PBEsol predicts that Ca2GeS4(001) (Fddd) (3.8 Å film) has an IP of 5.96 eV. LAK gives ordered Ga0.2Al0.8N(001) (Immm) (14.4 Å film) an IP of 4.75 eV. LDA predicts that a sheet of 3R-WS2 (R3m) (1 layer) has an IP of 5.93 eV. Measurements on WS2 (R3m) find an ionisation energy of 5.74 eV (film, 1 layer). PBEsol predicts that Zn2HgTe3(100) (I-4m2) (8.8 Å film) has an IP of 5.02 eV. r²SCAN gives ZnCdSeTe(010) (Cc) (12.9 Å film) an IP of 5.69 eV. WC gives BaKSb(11-20) (P63/mmc) (11.9 Å film) an IP of 2.46 eV. r²SCAN predicts that SnMgPAs(010) (Cc) (8.5 Å film) has an IP of 5.56 eV. PBEsol predicts that a (110) thin film of SnLi2K2Te4 (about 9 Å thick (on the ordered crystal's own axes), with S for the outermost Te) has an IP of 5.39 eV. HSE06 predicts that CdBeSe2(100) (Pmn21) (7.8 Å film) has an IP of 6.50 eV. HSE06 predicts that a (010) thin film of Ga2HgSe2 (about 9 Å thick ({11-20} on the underlying hexagonal axes)) has an IP of 5.25 eV. PBEsol gives the (11-20) surface of Rb3HCl2 (P-3m1) (9.0 Å film) an IP of 3.78 eV. HISS gives TlSe-type In0.5Ga0.5Se(100) (4.1 Å film) an IP of 5.96 eV. HISS+SOC gives the (110) surface of Cs2RbAsF6 (Fm-3m) (13.3 Å film) an IP of 6.61 eV. LDA predicts that an ultrathin sheet of PtOF2 (Pca21) (1 layer) has an IP of 9.20 eV. HSE12s predicts that NbNaK2O4(100) (I-4) (14.3 Å film) has an IP of 6.80 eV. MS1 predicts that a (001) thin film of ZrLu2O5 (about 11 Å thick (on the ordered crystal's own axes)) has an IP of 4.61 eV.